When ordered In0.5Al0.5GaO3 (R3) is calculated with RPBE+D3 (remark: doubtful: it includes the strain energy of another functional's geometry), the formation energy from the elements is -1.94 eV atom⁻¹.
When TiHfCN (P4/mmm) is calculated with DFT-PBE, the elastic stiffness constant C13 is 105.8 GPa, the elastic stiffness constant C33 is 520.8 GPa and the elastic stiffness constant C44 is 168.1 GPa.
We ran DFT-PBE on the point defect Cl_N (site 3 of 3) in Zr6CN3 (R3) (1/12 substitution) and found that its a-axis length is 5.719 Å, its lattice constant c is 15.95 Å, its average distance from the dopant site to its 6 nearest neighbors is 2.490 Å and its relative change in mean atomic volume is 2.087 %.
We ran DFT-PBEsol on the point defect Zn_Si (4-fold site) in cobalt nickel silicide (CoNiSi4) (R-3m) (1/16 substitution) and found that its substitutional energy is 0.76 eV.
We ran DFT-PBE on a two-dimensional structure of NbSeTe (P63mc) (1 layer thick) (remark: doubtful) and found that its WF is 5.22 eV.
We ran DFT-r2SCAN on the (001) face of lanthanum titanium germanide (LaTiGe2) (Cmcm) (slab thickness = 8.3 Å) and found that its electronic density of states near the Fermi level (within about 0.2 eV) is 0.997 states/eV per atom.
We ran DFT-PBEsol on a neutral O vacancy (5-fold site) in Ba3Mn2O8 (R-3m) (26-atom cell, from the pure elements) and found that its defect formation energy is 3.91 eV.
We ran DFT-r2SCAN on iron cobalt silicide (FeCoSi4) (R-3m) and found that its electronic density of states near the Fermi level (within about 0.2 eV) is 0.552 states/eV per atom.
When Li substituting for Mg in MgAg2 (Immm) (1 in 9) is calculated with DFT (LDA), the substitutional energy is 0.08 eV.
We ran PBE+D3(BJ) on a two-dimensional structure of BiSbSeTe2 (R3m) (1 layer thick) and found that its formation energy from the elements is -0.15 eV atom⁻¹.
When the (010) surface of LiNb2O5 (Pmmn) (6.1 Å film) is calculated with DFT-PBE, the WF is 3.08 eV.
We ran rVV10 on CoSBr (Pmmn) and found that its mean atomic volume is 20.0 Å³/atom.
We ran r²SCAN+SOC on the (010) face of ordered PtGe0.5Si0.5 (Pmc21) (slab thickness = 18.3 Å) and found that its WF is 4.71 eV.
We ran MACE-MPA-0 (machine-learned potential) on the (11-20) face of CaIn2 intermetallic (P63/mmc) (slab thickness = 9.7 Å) and found that its surface formation energy is 0.69 J/m2.
We ran DFT-r2SCAN on the (11-20) face of ordered In0.5Al0.5As0.5Sb0.5 (P3m1) (slab thickness = 6.5 Å) and found that its ionisation energy is 5.33 eV.
When a sheet of HfTe2 is calculated with DFT (LDA) (remark: doubtful), the WF is 4.85 eV.
We ran DFT-PBE on the (100) face of ordered Mg0.75Zn0.25O (I4/mmm) (slab thickness = 4.3 Å) and found that its ionisation energy is 4.92 eV.
When the (100) face of PtNiAl2 intermetallic (Pmn21) (slab thickness = 6.2 Å) is calculated with DFT-PBE, the electronic density of states near the Fermi level (within about 0.2 eV) is 0.455 states/eV per atom.
We ran DFT-HSE06 on the (101) face of tetragonal PtO (slab thickness = 8.0 Å) and found that its computed electronic band gap is 0.00 eV. When PtO (phase not stated) is measured, the band gap is 1.3 eV (anodic passive film on the metal).
When the (001) face of periclase (MgO) (slab thickness = 10.5 Å) is calculated with DFT-r2SCAN, the computed Eg^dir is 4.297 eV. In experiments on bulk MgO (Fm-3m), the band gap is 7.8 eV.
We ran DFT-PBE on the point defect V_Si[0] in LuScSi2O7 (C2) (33-atom supercell) and found that its total spin moment ms of the cell is 4 μB and its largest atomic spin magnetic moment is 0.817 μB.
When the (10-10) face of AuAgSn2 intermetallic (P-3m1) (slab thickness = 11.2 Å) is calculated with DFT-PBE, the electronic density of states near the Fermi level (within about 0.2 eV) is 0.493 states/eV per atom.
We ran PET-MAD-S 1.6 (machine-learned potential) on the (11-20) face of TiRh intermetallic (P-6m2) (slab thickness = 7.1 Å) and found that its surface formation energy is 2.17 J/m2.
We ran DFT (LDA) on Ti4CN (I-4m2) and found that its mean atomic volume is 12.4 Å³/atom.